DFT results

compound  symmetry  theory  V/N [Å³ per atom]  measured
β-SrCN2  R-3m  DFT-r2SCAN  17.2  volume = 17.12 Å³/atom (293 K, diffraction)